Calculated properties

As1 B2 N1 (Cm, no. 8) / r2SCAN / cell volume per atom: 9.4 Å3/atom
SnSi2Ge3 (F222) / PET-OMAD-S (machine-learned potential) / cell volume per atom: 23.4 Å3/atom
In3 O6 Sc1 (R3, no. 146) / SevenNet-0 (machine-learned potential) / cell volume per atom: 13.0 Å3/atom
low cristobalite (SiO2) / MACE-MPA-0 (machine-learned potential) / cell volume per atom: 15.5 Å3/atom [lab value: volume 14.27 Å³/atom (diffraction)]
ordered Al0.25Sc0.5Ga0.25N (I4/mmm, no. 139) / SevenNet-l3i5 (machine-learned potential) / cell volume per atom: 10.5 Å3/atom
Ag1 Au4 Sr1 (Cmmm, no. 65) / PBEsol / cell volume per atom: 21.0 Å3/atom
Al4PAs2Sb (R3m) / MACE-MPA-0 (machine-learned potential) / cell volume per atom: 23.9 Å3/atom
ordered Cd0.6Zn0.4Se0.8Te0.2 (Cm, no. 8) / PET-MAD-S 1.6 (machine-learned potential) / cell volume per atom: 27.4 Å3/atom
Al1 Ta1 (R-3m, no. 166) / EAM (force field) (remark: doubtful: it relaxed to a cell whose proportions differ from the given one's by over 8%) / cell volume per atom: 17.6 Å3/atom
As1 Ca1 Te3 (R-3, no. 148) / r2SCAN+D4 / cell volume per atom: 34.8 Å3/atom
chalcopyrite CuInSe2 / r2SCAN+D3(BJ) / cell volume per atom: 24.2 Å3/atom [lab value: volume 24.26 Å³/atom (diffraction)]
La1 Nb2 O8 Y1 (C2, no. 5) / PBEsol / cell volume per atom: 12.8 Å3/atom